DFT results

Calculations on ZrTiO4 in Cmmm (+0.8% biaxial strain in the (100) plane) with GGA-PBEsol (remark: without LO-TO splitting) yield a top optical phonon of 773 cm-1. Experiment gives unstrained ZrTiO4 (alloy, Pbcn) a highest zone-centre phonon of 799 cm⁻¹ (Raman spectroscopy). Calculations on AgSn in P-6m2, No. 187 (in the unit cell of AgAl) with GGA-PBEsol (remark: without LO-TO splitting) yield a top optical phonon of 241 cm-1. Calculations on Na2TaNbO6 in R3, No. 146 with SevenNet-0 (machine-learned potential) (remark: without LO-TO splitting) yield a top optical phonon of 899 cm-1. With rigid-ion Morse (force field), we obtain for LiNbO3-type magnesium titanium trioxide in R3c, No. 161 (remark: without LO-TO splitting) a top optical phonon of 822 cm-1. In the lab, MgTiO3 (R-3) shows a highest zone-centre phonon of 714 cm⁻¹ (powder, 293 K, Raman spectroscopy). Calculations on LiBiO2 in P4mm, No. 99 (+4.5% (100) biaxial strain, out-of-plane dimension fixed) with PBE+D3(BJ) (remark: without LO-TO splitting) yield a top optical phonon of 443 cm-1. Calculations on cubic calcium difluoride (+4.5% [001]/[110] shear strain) with GGA-PBEsol (remark: without LO-TO splitting) yield a top optical phonon of 324 cm-1. Experimentally, unstrained CaF2 (fluorite, Fm-3m) has a highest zone-centre phonon of 320 cm⁻¹ (Raman spectroscopy). Calculations on Co6ZrSiGe5 in P-6m2, No. 187 with PET-OMat-S (machine-learned potential) (remark: without LO-TO splitting) yield a top optical phonon of 387 cm-1. Calculations on a two-dimensional crystal of InGaSe2 (+2% in-plane biaxial strain) with MACE-MPA-0 (machine-learned potential) (remark: without LO-TO splitting) yield a top optical phonon of 241 cm-1. With GGA-PBEsol, we obtain for TaGe2 (tantalum digermanide) in I4/mmm, No. 139 (remark: doubtful: differences from other cells or methods may come from unequal k-meshes, smearings or other settings; without LO-TO splitting) a top optical phonon of 227 cm-1. Calculations on InAlP2 in P-4m2, No. 115 (under uniaxial strain of -3% in the [001] direction) with MACE-MPA-0 (machine-learned potential) (remark: without LO-TO splitting) yield a top optical phonon of 398 cm-1. Calculations on In2PAs in P-4m2, No. 115 (+1.5% (001) biaxial strain) with DFT-LDA (remark: without LO-TO splitting) yield a top optical phonon of 300 cm-1. With GGA-PBE, we obtain for La2SSe2 in P-6m2, No. 187 (+2.4% (10-10) biaxial strain) (remark: without LO-TO splitting) a top optical phonon of 308 cm-1. Calculations on GaAs (gallium monoarsenide) in Fm-3m, No. 225 (in the unit cell of InAs) with PET-OMAD-S (machine-learned potential) (remark: without LO-TO splitting) yield a top optical phonon of 30 cm-1. Experimentally, unstrained GaAs (F-43m) has a highest zone-centre phonon of 269 cm⁻¹ (far-infrared ellipsometry). With MACE-MPA-0 (machine-learned potential), we obtain for Au2NiSn in F-43m, No. 216 (remark: without LO-TO splitting) a top optical phonon of 129 cm-1. Calculations on In3GaAs4 in R3m with MACE-MPA-0 (machine-learned potential) (remark: without LO-TO splitting) yield a top optical phonon of 233 cm-1. Calculations on Mg4SnN4 in P-43m with GGA-PBE (remark: doubtful; without LO-TO splitting) yield a top optical phonon of 557 cm-1. Calculations on Cs2PdC2 in P-3m1, No. 164 (under an applied pressure of 2 GPa) with PET-OMat-S (machine-learned potential) (remark: without LO-TO splitting) yield a top optical phonon of 1855 cm-1. Measurements on Cs2PdC2 (P-3m1) at ambient pressure find a highest zone-centre phonon of 1841 cm⁻¹ (powder, Raman). Calculations on Al4P3As in Amm2, No. 38 with GFN1-xTB (tight binding) (remark: without LO-TO splitting) yield a top optical phonon of 384 cm-1. With SevenNet-0 (machine-learned potential), we obtain for AuIn3 in P42/mnm, No. 136 (remark: without LO-TO splitting) a top optical phonon of 149 cm-1. With PET-OMat-S (machine-learned potential), we obtain for Hf4InAlC2 in P-6m2, No. 187 (remark: without LO-TO splitting) a top optical phonon of 596 cm-1. Calculations on rock salt titanium(IV) carbide with GGA-PBEsol (remark: without LO-TO splitting) yield a top optical phonon of 541 cm-1. Calculations on Li6S2ClI in P4/mmm, No. 123 with MACE-MPA-0 (machine-learned potential) (remark: without LO-TO splitting) yield a top optical phonon of 577 cm-1. With GGA-PBE, we obtain for SiGe in R-3m (-1% biaxial strain in the (0001) plane) (remark: without LO-TO splitting) a top optical phonon of 480 cm-1. Experiment gives Si0.5Ge0.5 (diamond-type random alloy, Fd-3m) a highest zone-centre phonon of 490 cm⁻¹ (film, 300 K, Raman scattering). With revPBE+D3(BJ), we obtain for a two-dimensional crystal of GaS (gallium monosulfide) (uniaxially strained in-plane by +0.8%, normal to a shortest lattice vector) (remark: without LO-TO splitting) a top optical phonon of 369 cm-1.